NbPO5 (niobyl phosphate) (P4/nmm), -0.8% (100) biaxial strain
functional: HSE06
lattice parameter c: 4.121 Å
density: 4.005 g/cc
mean nearest-neighbour (NN) spacing: 1.585 Å
minimum first-shell distance around Nb: 1.737 Å
longest Nb bond length in the first coordination shell: 1.986 Å
(100) out-of-plane strain: 0.298 %

BiOF (P3m1)
functional: r2SCAN+D3(BJ)
remark: doubtful
lattice parameter c: 4.242 Å

NiCoS2 (P-4m2), under uniaxial strain of +1.5% in the [100] direction
functional: rVV10
lattice parameter c: 4.868 Å
density: 4.510 g/cc
mean nearest-neighbour (NN) spacing: 2.230 Å
minimum first-shell distance around S: 2.230 Å
longest S bond length in the first coordination shell: 2.236 Å
average Poisson strain: -0.535 %

chalcopyrite magnesium silicon diphosphide (I-42d), under uniaxial strain of +3% in the [100] direction
functional: r2SCAN
lattice parameter c: 9.961 Å
density: 2.269 g/cc
mean nearest-neighbour (NN) spacing: 2.328 Å
minimum first-shell distance around Si: 2.249 Å
longest Si bond length in the first coordination shell: 2.258 Å
average Poisson strain: -1.120 %
experiment: unstrained MgSiP2 (chalcopyrite, I-42d): c = 10.114 Å (298 K), density = 2.3 g/cm³ (298 K, X-ray)

CsAgHfF6 (P312)
functional: HSE06
remark: doubtful: two programs disagree under PBEsol
lattice parameter c: 6.116 Å

ZnGa2SiAs4 (I-42m), +2% biaxial strain in the (100) plane
functional: HSE06
lattice parameter c: 11.37 Å
density: 4.848 g/cc
mean nearest-neighbour (NN) spacing: 2.420 Å
minimum first-shell distance around Si: 2.385 Å
longest Si bond length in the first coordination shell: 2.385 Å
(100) out-of-plane strain: -1.733 %

SrZnC2O6 (R-3), +0.75% (10-10) biaxial strain
functional: r2SCAN
lattice parameter c: 16.76 Å
density: 3.891 g/cc
mean nearest-neighbour (NN) spacing: 1.491 Å
minimum first-shell distance around Sr: 2.537 Å
longest Sr bond length in the first coordination shell: 2.547 Å
(10-10) out-of-plane strain: -0.699 %

GeO2 (germanium(IV) oxide) (P21/c)
functional: HSE06
remark: doubtful: two programs disagree under PBEsol
lattice parameter c: 10.34 Å

h-BN (P63/mmc), +0.5% uniaxial strain along [11-20]
functional: r2SCAN+rVV10
lattice parameter c: 6.462 Å
density: 2.343 g/cc
mean nearest-neighbour (NN) spacing: 1.445 Å
minimum first-shell distance around N: 1.445 Å
longest N bond length in the first coordination shell: 1.449 Å
average Poisson strain: -0.049 %
experiment: unstrained BN (hexagonal, graphite-like, P63/mmc): a = 2.504, c = 6.674 Å; unstrained BN (layered, graphite-like, P63/mmc): density = 2.25 g/cm³

InAlN2 (R-3m), +1.6% biaxial strain in the (11-20) plane
functional: r2SCAN
lattice parameter c: 15.53 Å
density: 6.597 g/cc
mean nearest-neighbour (NN) spacing: 2.143 Å
minimum first-shell distance around N: 2.088 Å
longest N bond length in the first coordination shell: 2.309 Å
(11-20) out-of-plane strain: -0.826 %

Al2BP2As (I-4m2), under uniaxial strain of +2% in the [100] direction
functional: r2SCAN
lattice parameter c: 16.14 Å
density: 3.051 g/cc
mean nearest-neighbour (NN) spacing: 2.242 Å
minimum first-shell distance around P: 2.117 Å
longest P bond length in the first coordination shell: 2.350 Å
average Poisson strain: -0.395 %

RbAu3Si (R3m), +0.5% (11-20) biaxial strain
functional: HSE06
lattice parameter c: 8.788 Å
density: 9.817 g/cc
mean nearest-neighbour (NN) spacing: 2.644 Å
minimum first-shell distance around Si: 2.445 Å
longest Si bond length in the first coordination shell: 2.639 Å
(11-20) out-of-plane strain: -0.425 %

RbF2 (I4/mmm), under uniaxial strain of +2% in the [100] direction
functional: r2SCAN
lattice parameter c: 7.383 Å
density: 3.629 g/cc
mean nearest-neighbour (NN) spacing: 2.214 Å
minimum first-shell distance around Rb: 2.708 Å
longest Rb bond length in the first coordination shell: 2.937 Å
average Poisson strain: -0.604 %

CaFe2Si2 (I4/mmm), +2% uniaxial strain along [100]
functional: r2SCAN
lattice parameter c: 10.49 Å
density: 4.399 g/cc
mean nearest-neighbour (NN) spacing: 2.488 Å
minimum first-shell distance around Fe: 2.359 Å
longest Fe bond length in the first coordination shell: 2.391 Å
average Poisson strain: -0.676 %
experiment: unstrained CaFe2Si2 (I4/mmm): c = 10.185 Å (powder X-ray diffraction)

Fe4Ir (I4/m), under uniaxial strain of +3% in the [110] direction
functional: r2SCAN
lattice parameter c: 2.876 Å
density: 10.98 g/cc
mean nearest-neighbour (NN) spacing: 2.511 Å
minimum first-shell distance around Fe: 2.500 Å
longest Fe bond length in the first coordination shell: 3.069 Å
average Poisson strain: -0.999 %

AgCuZnSiSe4 (I-4), -0.5% (100) biaxial strain
functional: HSE06
lattice parameter c: 11.64 Å
density: 5.275 g/cc
mean nearest-neighbour (NN) spacing: 2.380 Å
minimum first-shell distance around Si: 2.297 Å
longest Si bond length in the first coordination shell: 2.297 Å
(100) out-of-plane strain: 0.603 %

ScRhPt2 (P4/mmm), under uniaxial strain of +2% in the [100] direction
functional: r2SCAN
lattice parameter c: 3.971 Å
density: 14.41 g/cc
mean nearest-neighbour (NN) spacing: 2.783 Å
minimum first-shell distance around Pt: 2.783 Å
longest Pt bond length in the first coordination shell: 2.820 Å
average Poisson strain: -0.636 %

kesterite-type copper zinc tin selenide, +0.5% (100) biaxial strain
functional: r2SCAN
lattice parameter c: 11.44 Å
density: 5.613 g/cc
mean nearest-neighbour (NN) spacing: 2.443 Å
minimum first-shell distance around Sn: 2.587 Å
longest Sn bond length in the first coordination shell: 2.587 Å
(100) out-of-plane strain: -0.620 %
experiment: Cu2ZnSnSe4 (tetragonal, I-4): density = 5.657 g/cm³ (single crystal, grown by chemical transport, X-ray density); unstrained Cu2ZnSnSe4 (tetragonal, I-4): a = 5.693, c = 11.33 Å

Rb2SeCl4I2 (I4/mmm)
functional: r2SCAN
remark: doubtful: two programs disagree under PBEsol
lattice parameter c: 10.25 Å

YCoGe (P4/nmm)
functional: r2SCAN
remark: doubtful: two programs disagree under PBEsol
lattice parameter c: 6.731 Å

SrCO3 (R3m), -0.75% biaxial strain in the (11-20) plane
functional: HSE06
lattice parameter c: 8.553 Å
density: 3.773 g/cc
mean nearest-neighbour (NN) spacing: 1.534 Å
minimum first-shell distance around Sr: 2.540 Å
longest Sr bond length in the first coordination shell: 2.749 Å
(11-20) out-of-plane strain: 0.411 %
experiment: unstrained SrCO3 (strontianite, Pnma): density = 3.7 g/cm³ (298 K)

PtNi (R-3m), +0.5% (11-20) biaxial strain
functional: r2SCAN
lattice parameter c: 12.78 Å
density: 15.65 g/cc
mean nearest-neighbour (NN) spacing: 2.638 Å
minimum first-shell distance around Ni: 2.638 Å
longest Ni bond length in the first coordination shell: 2.707 Å
(11-20) out-of-plane strain: -0.364 %

TiNiGa (P-62m), +0.5% (10-10) biaxial strain
functional: r2SCAN
lattice parameter c: 3.134 Å
density: 7.122 g/cc
mean nearest-neighbour (NN) spacing: 2.486 Å
minimum first-shell distance around Ga: 2.410 Å
longest Ga bond length in the first coordination shell: 2.487 Å
(10-10) out-of-plane strain: -0.419 %
experiment: unstrained TiNiGa (P-62m): a = 6.798, c = 3.167 Å (diffraction)

α-AgGaO2 (R-3m), -1.5% uniaxial strain along [1-100]
functional: PBEsol
lattice parameter c: 18.59 Å
density: 7.344 g/cc
mean nearest-neighbour (NN) spacing: 2.006 Å
minimum first-shell distance around Ga: 1.979 Å
longest Ga bond length in the first coordination shell: 2.000 Å
average Poisson strain: 0.357 %
experiment: unstrained AgGaO2 (3-layer polytype, R-3m): a = 2.991, c = 18.555 Å (powder XRD)